Simulation summary

When tetragonal ordered Ga₀.₇₅Al₀.₂₅Sb (P-4m2, no. 115) is calculated with DFT-LDA, the volume per atom is 27.8 Å3/atom.

When CdZnS2 (R3m) is calculated with DFT-LDA, the volume per atom is 21.0 Å3/atom.

In experiments on unstrained ScRu (Pm-3m), the volume is 16.43 Å³/atom (diffraction). We ran r2SCAN meta-GGA on B2 ScRu (Pm-3m) (-0.5% biaxial strain in the (001) plane) and found that its volume per atom is 16.2 Å3/atom.

We ran CHGNet 0.3.0 (machine-learned potential) on CuAu-I Ga₀.₅Al₀.₅As (+1.6% uniaxial strain along [001]) and found that its volume per atom is 23.7 Å3/atom.

When AuCu3-type LaTl₃ is calculated with r2SCAN meta-GGA, the volume per atom is 28.7 Å3/atom.

As measured, Li (Im-3m) has a volume of 21.05 Å³/atom (20 K, diffraction). When bcc lithium metal (started as I-43d) is calculated with PET-OMAD-S (machine-learned potential), the volume per atom is 20.2 Å3/atom.

When B3N2P (I-4m2) is calculated with GFN1-xTB (tight binding), the volume per atom is 7.8 Å3/atom.

When beta-sodium azide (+1% uniaxial strain along [0001]) is calculated with DFT (PBEsol), the volume per atom is 14.6 Å3/atom.